Simulation summary

DFT (PBEsol) run on LaScO3 in P-6m2, on the lattice of LaYO3 finished: theoretical band gap Eg = 1.46 eV [lab value: unstrained LaScO3 (Pnma): band gap 6.0 eV (onset of optical conductivity)]
DFT (LDA) run on Te in P3121, at a pressure of 1.5 GPa (remark: without LO-TO splitting) finished: highest Γ-point phonon frequency = 126 cm-1 [lab value: Te (crystalline tellurium (helical chains), P3121) at ambient pressure: highest zone-centre phonon 144 cm⁻¹ (Raman spectroscopy)]
DFT (PBEsol) run on YAgSn2S4 in P2/m finished: elastic-constant Debye temperature TD = 266.4 K
DFT (r2SCAN) run on Be2SSe in I-42d, at 8 GPa finished: ε(0) = 7.0
DFT (PBEsol) run on CsRbTeSe in P3m1 (remark: doubtful) finished: ε(0) = 6.7
SOGGA run on KTlPb2Br6 in R3 finished: c13 = 17.69 GPa, c33 = 19.92 GPa, c44 = 7.04 GPa, νH = 0.393, longitudinal wave velocity of the polycrystalline aggregate = 2.280 km/s, polycrystalline transverse sound velocity = 0.956 km/s
B3PW91 run on CdSiPBi in I212121 (remark: doubtful: the run may have ended in a false, metastable or unconverged electronic or spin state) finished: theoretical band gap Eg = 0.15 eV
HSE12 run on LuZr2N3 in I4/mmm finished: near-Fermi-level density of states (DOS, window half-width ≈ 0.2 eV) = 0.182 states/eV per atom
DFT (PBEsol) run on Pt2Cu2AsPS4 in Cm, at a pressure of 4 GPa finished: near-Fermi-level density of states (DOS, window half-width ≈ 0.2 eV) = 0.065 states/eV per atom
r2SCAN+SOC run on Sr2Pt2InSi in P4mm finished: near-Fermi-level density of states (DOS, window half-width ≈ 0.2 eV) = 0.630 states/eV per atom
HSE03 run on YB2 in I4/mmm finished: cell volume per atom = 15.7 Å3/atom [lab value: YB2 (P6/mmm): volume 11.98 Å³/atom (diffraction)]
DFT (r2SCAN) run on SrPtAuZn in R3m, keeping the SrPtCuZn lattice finished: lowest optical phonon frequency at Γ (imaginary shown as negative) = 79.40 cm-1
DFT (r2SCAN) run on K2SrSnTe4 in I-42m, +1.5% uniaxial strain along [100], other dimensions held finished: ε(0) = 10.4
PET-OMat-S (machine-learned potential) run on Co5IrNi2Si4 in I-42m finished: modulus of rigidity (Hill average) = 59.52 GPa, Young's modulus E in the Hill approximation = 161.2 GPa, highest Gamma-point phonon wavenumber of the calculated cell = 434.1 cm-1, E_mix (ref. Ir3NiSi2 and Co3NiSi2, both P-4m2) = 4.118 meV/atom, νH = 0.354, longitudinal wave velocity of the polycrystalline aggregate = 5.808 km/s
hybrid DFT (HSE06) run on WNbGeSi3 in P4/mmm finished: formation enthalpy = -0.36 eV per atom
DFT (PBEsol) run on KRbCdZn2Se4 in Cm finished: bulk modulus B0 = 30 GPa